Calculated properties

SnGeSi₄ (010) surface [Imm2], H-terminated 18.0 Å slab by HSE06@PBE → theoretical bandgap 0.93 eV
strontium carbonate (110) surface [Pnma], thickness t = 8.4 Å by PBE0@PBE → theoretical bandgap 5.58 eV
anatase hafnium oxide (001) surface, thickness t = 13.2 Å by GGA-PBE → theoretical bandgap 3.61 eV; vs measured: bulk HfO2 (phase not stated): band gap = 5.5 eV (approximate)
ordered MgSe₀.₅S₀.₅ [P4/mmm] by AM05 → theoretical bandgap 2.14 eV
Al₂InP₂As (100) surface [Imm2], thickness t = 8.0 Å by DFT-LDA → theoretical bandgap 1.27 eV
PbHgSTe [R3m] by GGA-PBEsol → theoretical bandgap 0.00 eV
MgS₂ (112̄0) surface [R3̄m], thickness t = 21.9 Å by HSE → theoretical bandgap 2.13 eV
sodium yttrium fluoride (112̄0) surface [R3̄m], thickness t = 7.9 Å by rev-vdW-DF2 → theoretical bandgap 5.99 eV
C54 titanium digermanide (100) surface, thickness t = 6.2 Å by DFT-LDA → theoretical bandgap 0.00 eV; vs measured: bulk TiGe2 (Fddd): band gap = 0 eV (metallic, no gap)
HfZrS4 [C2/m], sheet, 3 layers by rev-vdW-DF2 → theoretical bandgap 1.10 eV
ZnCdSSe (112̄0) surface [P3m1], thickness t = 4.0 Å by PBE0@PBE → theoretical bandgap 4.27 eV; vs measured: Cd0.5Zn0.5S0.5Se0.5 (wurtzite, P63mc): band gap = 2.45 eV (film, 300 K, optical transmission)
ordered Cd₀.₅Zn₀.₅Te (010) surface [Cm], thickness t = 11.1 Å by GGA-PBE → theoretical bandgap 1.48 eV
ordered Sc₀.₅In₀.₅N (112̄0) surface [R3̄m], thickness t = 8.2 Å by HSE → theoretical bandgap 0.91 eV
W3MoS4TeSe3 [Pm] by GW (G0W0 from PBE) → theoretical bandgap 1.09 eV
ordered SnS₁.₅Se₀.₅ [Pm], two-dimensional structure, 1 monolayer by HSEsol → theoretical bandgap 1.76 eV
anatase-type tin dioxide by GW (G0W0 from PBE) → theoretical bandgap 3.04 eV; vs measured: SnO2 (rutile, P42/mnm): band gap = 3.54 eV (298 K, direct)
hexagonal cadmium telluride (101̄0) surface, thickness t = 4.0 Å by PBE0@PBE → theoretical bandgap 3.09 eV; vs measured: CdTe (P63mc): band gap = 1.47 eV (film, UV-Vis absorption)
PbAl2O4 [Ama2] by revPBE → theoretical bandgap 4.11 eV
chromium tribromide, two-dimensional structure by GGA-PBEsol → theoretical bandgap 1.50 eV
ScAu2 [I4/mmm], (100) surface, 3.5 Å film by GGA-PBE → theoretical bandgap 0.00 eV
ordered Sn₀.₅Si₀.₅O₂ (010) surface [P2₁/c], thickness t = 4.6 Å by GGA-PBEsol → theoretical bandgap 2.15 eV
CdLi, film, in (111) orientation,, approximately 8 Å thick, with In on the outermost Cd sites by GGA-PBE → theoretical bandgap 0.00 eV
titanium dioxide (001) surface [Pnma], thickness t = 13.5 Å by r²SCAN → theoretical bandgap 3.08 eV; vs measured: bulk TiO2 (anatase, I41/amd): band gap = 3.2 eV
Bi₄Te₂Se (112̄0) surface [R3̄m], thickness t = 11.0 Å by HSE → theoretical bandgap 0.00 eV
HgMnSeTe (112̄0) surface [P3m1], thickness t = 4.4 Å by GGA-PBEsol (remark: not the ground state) → theoretical bandgap 0.58 eV
ZnHgBeTe₃ (010) surface [Cm], thickness t = 4.3 Å by HSE06@PBE → theoretical bandgap 2.70 eV
delta-GaSe [P63mc], sheet, 2 layers by HSE06@PBE → theoretical bandgap 2.20 eV; vs measured: GaSe (P63mc): band gap = 3.0 eV (film, 2 layers, 77 K, scanning tunnelling spectroscopy)
Nb2W2MoS10 [Cm] by r2SCAN+D3(BJ)-ATM → theoretical bandgap 0.00 eV
Sr2FeH6 [Fm-3m], (111) surface, 4.3 Å film by GGA-PBEsol (remark: doubtful) → theoretical bandgap 1.31 eV
AlGaSbAs [Pmm2] by PBEsol+D3(BJ) → theoretical bandgap 0.21 eV
cubic tin telluride (001) surface, thickness t = 9.4 Å by GGA-PBEsol → theoretical bandgap 0.20 eV; vs measured: bulk SnTe (NaCl type, Fm-3m): band gap = 0.3 eV
Ruddlesden-Popper barium orthostannate (001) surface, thickness t = 19.9 Å by GGA-PBEsol → theoretical bandgap 2.51 eV